Calculations on trigonal Se (#152) ((0001) in-plane biaxial strain of -2.4%, no out-of-plane cell relaxation) with r2SCAN+D3(BJ) (remark: doubtful: it relaxed to a cell whose proportions differ from the given one's by over 8%) yield a computed minimum direct band gap of 1.150 eV. Measurements on unstrained Se (P3221) find a smallest direct gap of 1.95 eV (at an unstated temperature).

Calculations on cubic Ba₂TiSnO₆ (#225) with WC yield a computed minimum direct band gap of 3.058 eV.

Calculations on cubic Cu₃AgI₄ (#215) with DFT (PBEsol) yield a computed minimum direct band gap of 1.087 eV.

Calculations on monoclinic Mg₃Zn₅S₈ (#6) (biaxially strained by -1% in the (100) plane) with DFT (LDA) yield a computed minimum direct band gap of 2.352 eV.

Calculations on rhombohedral Pb₂Bi₂Te₅ (#160) with PBEsol0 (remark: doubtful: the step to a band edge, which was taken from another method's bands, may not hold here) yield a computed minimum direct band gap of 0.622 eV.

With HSE06@PBE, we obtain for monoclinic LiPS₃ (#12) (+2% [010] uniaxial strain) a computed minimum direct band gap of 3.208 eV.

With PBE0@PBE, we obtain for α-BeCl₂ (#72) a computed minimum direct band gap of 8.794 eV.

With rev-vdW-DF2, we obtain for orthorhombic GeF₂ (#19) a computed minimum direct band gap of 4.397 eV.

With GW (G₀W₀@PBE), we obtain for cubic BaTiO₃ (#221) (+2% [111] uniaxial strain) a computed minimum direct band gap of 2.963 eV. Experiment gives unstrained BaTiO3 (Pm-3m) a band gap of 3.41 eV (thermal gap from high-temperature equilibrium conductivity (above 600 C), conductivity minimum vs PO2).

Calculations on a sheet of BiSb₃Se₄Te₂ with HSE06@PBE yield a computed minimum direct band gap of 1.588 eV.

With DFT (PBE), we obtain for BaSe2 (I4/mmm) a computed minimum direct band gap of 1.229 eV.

Calculations on WO3 (P4/nmm) with WC yield a computed minimum direct band gap of 0.326 eV. As measured, WO3 (P21/c) has a smallest direct gap of 3.5 eV (direct optical gap, photoelectrochemical).

Calculations on Li9P2N (R-3m) (+1.5% biaxial strain in the (10-10) plane) with GLLB-SC yield a computed minimum direct band gap of 2.846 eV.

Calculations on GaAl2B2As5 (Imm2) with hybrid DFT (HSE06) yield a computed minimum direct band gap of 1.136 eV.

Calculations on cubic RbGeI₃ (#221) (at p = 0.5 GPa) with DFT (PBE) yield a computed minimum direct band gap of 0.499 eV.

With HSE06@PBE, we obtain for anti-K2NiF4-type Sr₄P₂O (biaxially strained by +4.5% in the (001) plane) a computed minimum direct band gap of 1.870 eV.